Calculations on AgSnP in R3m with HSE06 (remark: without LO-TO splitting) yield a highest Γ-point phonon frequency of 381 cm^-1. With HSE06, we obtain for HfAuPtZn in F-43m (remark: without LO-TO splitting) a highest Γ-point phonon frequency of 142 cm^-1. With PET-OMat-S+D3(BJ) (machine-learned potential), we obtain for MgCd3HgTe5 in R3m (remark: without LO-TO splitting) a highest Γ-point phonon frequency of 265 cm^-1. With PBEsol, we obtain for Ba2CoO3 in Immm (remark: without LO-TO splitting) a highest Γ-point phonon frequency of 457 cm^-1. Experiment gives unstrained AgCNS (C2/c) a highest zone-centre phonon of 2150 cm⁻¹ (powder, Raman). Calculations on orthorhombic AgCNS in Pnnm (-1% biaxial strain in the (001) plane) with r2SCAN (remark: without LO-TO splitting) yield a highest Γ-point phonon frequency of 2177 cm^-1. Calculations on KInO2 in P63/mmc with LDA (remark: without LO-TO splitting) yield a highest Γ-point phonon frequency of 510 cm^-1. With r2SCAN, we obtain for Hf2ZrRh in P4/mmm (remark: without LO-TO splitting) a highest Γ-point phonon frequency of 185 cm^-1. With MACE-MPA-0 (machine-learned potential), we obtain for SrPbP in P4/nmm (remark: without LO-TO splitting) a highest Γ-point phonon frequency of 286 cm^-1. With PBEsol, we obtain for InAl2NAs2 in Cm (at 12 GPa) (remark: without LO-TO splitting) a highest Γ-point phonon frequency of 704 cm^-1. With MACE-MPA-0 (machine-learned potential), we obtain for TiZrTa2Si2 in I4mm (remark: without LO-TO splitting) a highest Γ-point phonon frequency of 347 cm^-1. When unstrained ZnS (F-43m) is measured, the highest zone-centre phonon is 277 cm⁻¹ (Raman scattering at room temperature). With Stillinger-Weber (force field), we obtain for ZnS in R3m (+4.5% biaxial strain in the (0001) plane) (remark: without LO-TO splitting) a highest Γ-point phonon frequency of 452 cm^-1. With r2SCAN, we obtain for Ca2Zn3CdSe2Te4 in C2 (remark: without LO-TO splitting) a highest Γ-point phonon frequency of 235 cm^-1. With SG4, we obtain for Hf3TaN in Pm-3m (remark: without LO-TO splitting) a highest Γ-point phonon frequency of 547 cm^-1. With rVV10, we obtain for CaMgBiBr in R-3m (on the lattice of CaMgBiI) (remark: without LO-TO splitting) a highest Γ-point phonon frequency of 228 cm^-1. Calculations on Ti2ZnSn in I4/mmm with HSE12 (remark: without LO-TO splitting) yield a highest Γ-point phonon frequency of 269 cm^-1. With HSE06, we obtain for NbRu5 in P-62m (remark: without LO-TO splitting) a highest Γ-point phonon frequency of 234 cm^-1. Calculations on CsTaOBrF3 in P1 with rVV10 (remark: without LO-TO splitting) yield a highest Γ-point phonon frequency of 585 cm^-1. With GFN1-xTB (tight binding), we obtain for Pd7Li in Fm-3m (remark: without LO-TO splitting) a highest Γ-point phonon frequency of 254 cm^-1. With PET-OMAD-S (machine-learned potential), we obtain for Hf3Ta2NbC6 in P-3m1 (remark: without LO-TO splitting) a highest Γ-point phonon frequency of 693 cm^-1. Calculations on Sc2HfCu in P4/mmm with HSE06 (remark: without LO-TO splitting) yield a highest Γ-point phonon frequency of 181 cm^-1. Calculations on NbMo4 in R-3m with r2SCAN (remark: without LO-TO splitting) yield a highest Γ-point phonon frequency of 247 cm^-1. With optB88-vdW, we obtain for NiAs-type AlP (at 2 GPa) (remark: without LO-TO splitting) a highest Γ-point phonon frequency of 441 cm^-1. Calculations on NbAuAl2 in P4/mmm (+2% biaxial strain in the (100) plane) with PBEsol (remark: without LO-TO splitting) yield a highest Γ-point phonon frequency of 326 cm^-1. With r2SCAN, we obtain for Na3MnH6 in R-3 (remark: without LO-TO splitting) a highest Γ-point phonon frequency of 1788 cm^-1. Calculations on MoCu4 in R-3m with r2SCAN (remark: without LO-TO splitting) yield a highest Γ-point phonon frequency of 247 cm^-1. Calculations on Ru3Zn in P4/mmm with HSE06 (remark: without LO-TO splitting) yield a highest Γ-point phonon frequency of 230 cm^-1. As measured, BiFeO3 (R3c) has a highest zone-centre phonon of 598.84 cm⁻¹ (R3c, E mode, highest Raman-active mode). Calculations on α-BiFeO3 with PBEsol (remark: without LO-TO splitting) yield a highest Γ-point phonon frequency of 563 cm^-1. With HSE06+D3(BJ), we obtain for AgAsCO in P21/m (remark: without LO-TO splitting) a highest Γ-point phonon frequency of 2006 cm^-1. With SevenNet-l3i5 (machine-learned potential), we obtain for Cs2K2OBr2 in I4/mmm (remark: without LO-TO splitting) a highest Γ-point phonon frequency of 230 cm^-1. Calculations on Hf3MoSi2 in Cmmm with PET-OMAD-S (machine-learned potential) (remark: without LO-TO splitting) yield a highest Γ-point phonon frequency of 336 cm^-1. Calculations on Au2InPdSb2 in R3m with PET-OMat-S (machine-learned potential) (remark: without LO-TO splitting) yield a highest Γ-point phonon frequency of 156 cm^-1. With PET-OMat-S (machine-learned potential), we obtain for TaAgAl2 in P4/mmm (remark: without LO-TO splitting) a highest Γ-point phonon frequency of 307 cm^-1.